r²SCAN+D3(BJ) run on epsilon-InSe, under 4 GPa pressure (remark: without LO-TO splitting) finished: highest-frequency Γ mode without LO–TO splitting = 246 1/cm; vs expt.: InSe (P-6m2) at ambient pressure: highest zone-centre phonon = 226 cm⁻¹ (Raman scattering)
PET-OMat-S (machine-learned potential) run on La2PtNiN (P4/mmm, No. 123) finished: formation enthalpy = -1.0 eV atom⁻¹
r²SCAN+rVV10 run on GeAs2Te4 (R-3m, No. 166), (0001) biaxial strain, ε∥ = +2.4%, ε⊥ = 0 finished: avg. NN distance rNN = 2.907 Å, shortest center-to-vertex distance in the As coordination polyhedron = 2.859 Å, d_max from As to its first coordination shell = 3.034 Å
HISS run on ZrMo2N3 (P4/nmm, No. 129) finished: calculated band gap = 0.0 eV
PBEsol run on Fe2Al3 (P-3m1) (remark: not the ground state) finished: elastic tensor component C13 = 39.65 GPa, elastic tensor component C33 = 290.9 GPa, elastic tensor component C44 = 66.58 GPa, highest spin magnetic moment among all atomic sites = 1.727 μB, Poisson's ratio νH in the Hill approximation = 0.286, aggregate compressional wave velocity VP = 6.638 km s⁻¹
optB88-vdW run on HfRu2Si2 (I4/mmm, No. 139) finished: formation enthalpy = -0.6 eV atom⁻¹
r2SCAN run on InB4N5 (Imm2, No. 44), under 3 GPa pressure (remark: without LO-TO splitting) finished: highest-frequency Γ mode without LO–TO splitting = 1141 1/cm
PET-OMAD-S (machine-learned potential) run on GaAl5As6 (Pmm2, No. 25) finished: θD from the mean sound velocity = 354.3 K
HSE06 run on Ag2O3 (Fdd2), -1.5% uniaxial strain along [001] (remark: without LO-TO splitting) finished: highest-frequency Γ mode without LO–TO splitting = 608 1/cm
r2SCAN run on Ba2PI (P-3m1, No. 164) finished: frequency of the lowest Γ-point optical mode (negative values denote imaginary frequencies) = 47.61 1/cm
r²SCAN+SOC run on YRhAuCu (Pmmm, No. 47) finished: density of states N(E) averaged over approximately EF ± 0.2 eV = 0.119 states/eV per atom
PBEsol run on ordered Mo0.75W0.25 (Pm-3n, No. 223), lattice parameters set to Ta3W values finished: ρ(300 K) = 27 μΩ cm
PBEsol run on TiCu (Pmmm, No. 47), lattice parameters set to TiIr values finished: calculated band gap = 0.0 eV
PBEsol run on InAl3N3Sb (P3m1) (remark: without LO-TO splitting) finished: highest-frequency Γ mode without LO–TO splitting = 743 1/cm
PBEsol run on SrRu2GeAs (I4mm, No. 107) (remark: without LO-TO splitting) finished: highest-frequency Γ mode without LO–TO splitting = 281 1/cm
LDA run on BaSrPtGa (R3m, No. 160) (remark: doubtful: it relaxed to a cell whose proportions differ from the given one's by over 8%) finished: formation enthalpy = -0.7 eV atom⁻¹